C7H6N4S in P-1 by HSE06+D3(BJ) -> computed band gap 2.89 eV
MnPtAu2 in P4/mmm by HSE06 (remark: not the ground state) -> computed band gap 0.00 eV
HfZrSiO6 in I4mm by HSE06 -> computed band gap 1.83 eV
NbPt4S6Se4 in P3m1 by SCAN+rVV10 -> computed band gap 0.00 eV
Zr4TiTaN6 in Amm2, +1% biaxial strain in the (100) plane by PBEsol -> computed band gap 0.00 eV
silicon phosphide (SiP) in P-3m1 by PBE0 -> computed band gap 1.45 eV [experiment: SiP (Cmc21): band gap = 1.71 eV]
AgCo2SbTe4 in I-42m by PBEsol -> computed band gap 0.00 eV
CuGa3 in P4_2/mnm by r²SCAN -> computed band gap 0.00 eV
Zn3STe2 in P3m1 by GW (G0W0 from PBE) -> computed band gap 1.22 eV
PtCd3 in I4/mmm by HSE06 -> computed band gap 0.00 eV
ScVTa2O8 in P2 by r²SCAN -> computed band gap 0.71 eV
anatase TiO2 in I41/amd, +0.75% shear strain between [001] and [110] by HSE06 -> computed band gap 3.70 eV [experiment: unstrained TiO2 (anatase, I41/amd): band gap = 3.14 eV (powder, single-beam photoacoustic spectroscopy)]
SbNO2Cl6 in Cmmm by r2SCAN50 -> computed band gap 5.18 eV
InAlTe2 in Cm by HSE06 -> computed band gap 1.04 eV
SrPbZn2O2S2 in P3m1, uniaxially strained by +1.2% along [11-20] by rev-vdW-DF2 -> computed band gap 2.18 eV
HfZr2CoNi2Al3 in Amm2 by HSE06 -> computed band gap 0.00 eV